Simulation summary

In4As3Sb (#160) ((0001) biaxial strain, ε = -1.5%) was studied in PBEsol0, where its calculated smallest direct gap equals 0.228 eV.
Within HSE, Mg4ZnTe5 (#119) is found to have a calculated smallest direct gap of 2.848 eV and a hole mass (harmonic mean over directions) of 0.416 m_e.
Within HSE, Zr2SiGeO8 (#119) is found to have a calculated smallest direct gap of 6.762 eV.
CuMn2InTe4 (#121) was studied in HSE, where its calculated smallest direct gap equals 1.874 eV and its largest spin moment on one atom equals 4.596 μB.
Within HSE, lanthanum tungsten nitride (LaWN3) (#26) is found to have a calculated smallest direct gap of 1.943 eV. As measured, LaWN3 (R3c) has a smallest direct gap of 2.2 eV (powder).
zinc-blende magnesium selenide ((001) biaxial strain, ε = -1.5%) was studied in RS-DDH, where its calculated smallest direct gap equals 4.197 eV. Measurements on unstrained MgSe (zinc blende, F-43m) find a band gap of 4.05 eV (300 K).
KCaBN2 (I-4m2) was studied in r²SCAN, where its calculated smallest direct gap equals 1.622 eV.
Within HSE, KBe4Sb3 (#123) is found to have a calculated smallest direct gap of 0.335 eV, a hole mass (harmonic mean over directions) of 0.171 m_e, a shear modulus (Hill average) of 15.21 GPa, a Young's modulus (Hill average) of 40.03 GPa, an elastic constant C11 of 107.1 GPa and an elastic constant C12 of 1.95 GPa.